How well do first-principles methods describe spinel ZnCr2S4 (Fd-3m)?

### Lattice constant a
| source | value | notes |
|---|---|---|
| DFT-HSE06 | 10.02 Å | calculated |
| BEEF-vdW | 10.1 Å | calculated |
| LAK | 10.13 Å | calculated |
| PBE+U | 10.11 Å | calculated |
| DFT-PBE | 10.03 Å | calculated |
| DFT-PBEsol | 9.879 Å | calculated |
| DFT (LDA) | 9.73 Å | calculated |
| optB86b-vdW | 9.946 Å | calculated |
| r²SCANh | 10 Å | calculated |
| PBE0 | 10.01 Å | calculated |
| HSEsol | 9.916 Å | calculated |
| r²SCAN+rVV10 | 9.967 Å | calculated |
| optB88-vdW | 10.01 Å | calculated |
| DFT-r2SCAN | 10 Å | calculated |
| expt. | 9.92 Å | spinel |
| expt. | 9.983 Å | spinel |
| expt. | 9.94 Å | H1_1 (spinel type), diffraction |
| expt. | 9.974 Å | kalininite |

### Bulk modulus
| source | value | notes |
|---|---|---|
| DFT-PBE | 86.8 GPa | calculated |
| r²SCAN0 | 101 GPa | calculated |
| OFR2 | 99.2 GPa | calculated |
| BLYP | 76.3 GPa | calculated |
| r²SCANh | 98.2 GPa | calculated |
| DFT-r2SCAN | 96 GPa | calculated |
| PBE0 | 96.9 GPa | calculated |
| DFT-HSE06 | 95.6 GPa | calculated |
| PBEsol, Reuss's bound at 300 K, on the crystal relaxed again in that | 94.4 GPa | calculated |
| SCAN | 98.6 GPa | calculated |
| DFT (LDA) | 103 GPa | calculated |
| DFT-PBEsol | 96.7 GPa | calculated |
| r²SCAN+D4 | 99.3 GPa | calculated |
| B3LYP | 86.4 GPa | calculated |
| expt. | 96 GPa | 300 K, synchrotron powder XRD in a diamond anvil cell with helium |

### Curie-Weiss temperature
| source | value | notes |
|---|---|---|
| DFT-r2SCAN | 98 K | calculated |
| expt. | 10 K | fit above 100 K |
| expt. | 7.9 K | from the magnetic susceptibility |
| expt. | 18 K | - |

### Net moment
| source | value | notes |
|---|---|---|
| B3LYP | 0.857 μB/atom | calculated |
| DFT-HSE06 | 0.857 μB/atom | calculated |
| PBE+U | 0.857 μB/atom | calculated |
| DFT (LDA) | 0.848 μB/atom | calculated |
| LAK | 0.857 μB/atom | calculated |
| DFT-r2SCAN | 0.857 μB/atom | calculated |
| BLYP | 0.857 μB/atom | calculated |
| WC | 0.857 μB/atom | calculated |
| r²SCANh | 0.857 μB/atom | calculated |
| DFT-PBEsol | 0.855 μB/atom | calculated |
| DFT-PBE | 0.857 μB/atom | calculated |
| PBE0 | 0.857 μB/atom | calculated |
| optB88-vdW | 0.857 μB/atom | calculated |
| r²SCAN+D4 | 0.857 μB/atom | calculated |
| expt. | 0.8571 μB | saturation moment per atom, single crystal, in a saturating field, 1.5 K, pulsed-field magnetisation |

### Density
| source | value | notes |
|---|---|---|
| DFT-PBE | 3.913 g/cm³ | calculated |
| DFT-PBEsol | 4.099 g/cm³ | calculated |
| r²SCAN+rVV10 | 3.99 g/cm³ | calculated |
| DFT-r2SCAN | 3.95 g/cm³ | calculated |
| expt. | 4.04 g/cm³ | kalininite |
| expt. | 4.045 g/cm³ | kalininite, spinel, natural mineral with minor Cu, V and Sb, calculated from X-ray cell |

### Volume
| source | value | notes |
|---|---|---|
| vdW-DF2 | 19.37 Å³/atom | calculated |
| BEEF-vdW | 18.39 Å³/atom | calculated |
| rVV10 | 18.19 Å³/atom | calculated |
| LAK | 18.59 Å³/atom | calculated |
| revTPSS | 17.7 Å³/atom | calculated |
| DFT (LDA) | 16.45 Å³/atom | calculated |
| vdW-DF3-opt2 | 17.5 Å³/atom | calculated |
| AM05 | 17.12 Å³/atom | calculated |
| HSEsol | 17.41 Å³/atom | calculated |
| DFT-HSE06 | 17.95 Å³/atom | calculated |
| PBE0 | 17.91 Å³/atom | calculated |
| DFT-PBEsol | 17.22 Å³/atom | calculated |
| r²SCAN, at 300 K with vibrations | 18.04 Å³/atom | calculated |
| DFT-r2SCAN | 17.88 Å³/atom | calculated |
| expt. | 17.78 Å³/atom | diffraction |
| expt. | 17.72 Å³/atom | diffraction |